First-principles data

According to r2SCAN+U, Mo₂NbF₉ in P3̄m1, no. 164 has a magnetic moment per atom of 0.00 μB per atom. According to r²SCAN, U₂TlO₆ in Fm3̄m, no. 225 has an atomic volume of 17.0 A^3/atom. According to r2SCAN+rVV10 with independent particles and HSE06's gap, Lu₃CsAs₂Se₂ in R3̄m, no. 166 (gap: HSE06, wavelength: 800, thickness: 500) has an independent-particle electronic dielectric constant of 8.81. At the r2SCAN+U level, PdMn₂Ba₆Te₃O₁₈ in Immm, no. 71 shows an atomic volume of 14.0 A^3/atom. At the r²SCAN level, AlVNb₂ in P4₂/mmc, no. 131 (no spin) shows a theoretical density of 6.73 g/cm3, a cohesive energy of 5.43 eV/atom and a density of states at the Fermi level of 1.552 per eV per atom. According to PBE, SnBaTeO₆ in P312, no. 149 has a magnetic moment per atom of 0.00 μB per atom. According to r2SCAN+U, AcNiLaO₄ in I4mm, no. 107 has a theoretical density of 8.24 g/cm3 and an energy relative to competing phases of 11 meV per atom. According to G0W0 from r2SCAN (with r2SCAN's spin-orbit coupling added), IrTeBr in C2/m, no. 12 has a calculated min. direct gap (G0W0, incl. SOC) of 1.37 eV and a lowest direct bandgap relative to the fundamental bandgap (one-shot GW with spin-orbit interaction) of 0.00 eV. According to r2SCAN+U, CrK₂F₄ in I4/mmm, no. 139 has a formation energy from the elements of -2.87 eV/atom. At the r2SCAN+rVV10 level, Zn₂GeSe₄ in I4̄2m, no. 121 shows an atomic volume of 24.0 A^3/atom. According to HSE06, double perovskite AgRb₂SbCl₆ has a calculated band gap of 2.10 eV. At the r2SCAN+rVV10 level, Mo₄U₂K₆O₂₁ in P1̄, no. 2 shows a theoretical density of 4.09 g/cm3, an energy relative to competing phases of 9 meV per atom and a cohesive energy of 5.61 eV/atom. At the r2SCAN+U level, Cs3CoFeO5 in P21/m shows a theoretical density of 4.47 g/cm3 and an energy relative to competing phases of 52 meV per atom. According to r2SCAN with spin-orbit coupling in second variation, CoP in Pnma has an orbital magnetic moment of the most magnetic atom (r2SCAN) of 0.002 Bohr magnetons. According to PBE, InSr₃O in Pm3̄m, no. 221 has a theoretical density of 4.56 g/cm3, a cohesive energy of 3.34 eV/atom and a density of states at the Fermi level of 1.05 per eV per atom. According to RPBE, Al₂PtLi in Fm3̄m, no. 225 (compare: mixture) has a volume calculated with the RPBE functional of 14.40 A^3/atom and an E_form (GGA-RPBE) of -0.802 eV/atom. When it is measured, the volume is 13.44 Å³/atom (diffraction).